## Cd5S2SeTe2 (R3m), -1.5% uniaxial strain along [0001]
r2SCAN results
remark: without LO-TO splitting
top zone-centre optical mode: 286 cm^-1

## Hg2BeSTe2 (Imm2)
PBEsol results
remark: without LO-TO splitting
top zone-centre optical mode: 432 cm^-1

## LuNbO4 (P-4m2)
MACE-MPA-0 (machine-learned potential) results
remark: without LO-TO splitting
top zone-centre optical mode: 629 cm^-1

## MgO (Fm-3m), +3% strain along [111], no Poisson relaxation
PBEsol results
remark: without LO-TO splitting
top zone-centre optical mode: 366 cm^-1
experiment: unstrained MgO (rocksalt, Fm-3m): highest zone-centre phonon = 396 cm⁻¹ (single crystal, 300 K, infrared spectroscopic ellipsometry)

## SrSnO3 (P4/mmm), on the lattice of SrTiO3
CHGNet 0.3.0 (machine-learned potential) results
remark: without LO-TO splitting
top zone-centre optical mode: 824 cm^-1

## alpha-Ti (P63/mmc), +0.5% uniaxial deformation along [1-100]
PET-OMAD-S (machine-learned potential) results
remark: without LO-TO splitting
top zone-centre optical mode: 229 cm^-1

## HgMgSnSe2S2 (C2)
PET-OMAD-S (machine-learned potential) results
remark: without LO-TO splitting
top zone-centre optical mode: 336 cm^-1

## hcp Ni (P63/mmc), (0001) biaxial strain, ε = +1.5%
revPBE results
remark: without LO-TO splitting
top zone-centre optical mode: 289 cm^-1

## Ge3Si (P-4m2), +1.5% shear, axes [100] and [001]
Tersoff (force field) results
remark: without LO-TO splitting
top zone-centre optical mode: 435 cm^-1

## α-Mg, (10-10) biaxial strain, ε = -1.5%
MEAM (force field) results
remark: without LO-TO splitting
top zone-centre optical mode: 261 cm^-1
experiment: unstrained Mg (hcp, P63/mmc): highest zone-centre phonon = 7.23 THz, or 241 cm⁻¹ (290 K, Γ3+ mode, from force-constant fit to measured phonon data)

## MoSeTe (P-6m2), (0001) biaxial strain, ε = -2.25%
PBE+D3(BJ) results
remark: without LO-TO splitting
top zone-centre optical mode: 344 cm^-1

## ZrTi7N4 (Amm2), -3% uniaxial deformation along [001]
PET-MAD-S 1.6 (machine-learned potential) results
remark: without LO-TO splitting
top zone-centre optical mode: 706 cm^-1

## PtInAl (F-43m), +3.6% biaxial strain in the (001) plane, other dimensions held
PBEsol results
remark: without LO-TO splitting
top zone-centre optical mode: 203 cm^-1

## LaCu2Si2 (I4/mmm)
PET-MAD-S 1.6 (machine-learned potential) results
remark: without LO-TO splitting
top zone-centre optical mode: 367 cm^-1

## CuPt-ordered InGaSb2 (R3m)
PBE+D3(BJ) results
remark: without LO-TO splitting
top zone-centre optical mode: 203 cm^-1

## ZrO2 (P42/nmc), at 2.5 GPa
rigid-ion Morse (force field) results
remark: doubtful: this method may have relaxed the cell to another structure than the given one; without LO-TO splitting
top zone-centre optical mode: 723 cm^-1
experiment: ZrO2 (tetragonal, P42/nmc) at ambient pressure: highest zone-centre phonon = 648 cm⁻¹ (powder, Raman spectroscopy)

## MoRu (P-6m2), (0001) biaxial strain, ε = -2.4%
PBEsol results
remark: without LO-TO splitting
top zone-centre optical mode: 166 cm^-1

## CdZnSe2 (P3m1), +1% biaxial strain in the (0001) plane
PET-MAD-S 1.6 (machine-learned potential) results
remark: without LO-TO splitting
top zone-centre optical mode: 206 cm^-1

## tetragonal PbTiO3 (P4mm), (110) biaxial strain, ε = +1%
PBEsol results
remark: without LO-TO splitting
top zone-centre optical mode: 666 cm^-1
experiment: unstrained PbTiO3 (tetragonal perovskite, P4mm): highest zone-centre phonon = 626.8 cm⁻¹ (ceramic, 300 K, unpolarised Raman)

## InGaNSb (Pmm2)
MACE-MPA-0 (machine-learned potential) results
remark: doubtful: it relaxed to a cell whose proportions differ from the given one's by over 8%; without LO-TO splitting
top zone-centre optical mode: 441 cm^-1

## Cs2HgSe2 (Pbam)
PBEsol results
remark: without LO-TO splitting
top zone-centre optical mode: 256 cm^-1

## InN (F-43m)
PBE+D3 results
remark: without LO-TO splitting
top zone-centre optical mode: 446 cm^-1
experiment: InN (F-43m): highest zone-centre phonon = 457 cm⁻¹ (film, Raman scattering)

## Co2Ni (Cm)
PET-OMat-S (machine-learned potential) results
remark: without LO-TO splitting
top zone-centre optical mode: 286 cm^-1

## argutite (GeO2), -1.6% uniaxial deformation along [100]
SevenNet-l3i5 (machine-learned potential) results
remark: without LO-TO splitting
top zone-centre optical mode: 800 cm^-1
experiment: unstrained GeO2 (rutile, P42/mnm): highest zone-centre phonon = 870 cm⁻¹ (single crystal, nonpolarized backscattering Raman)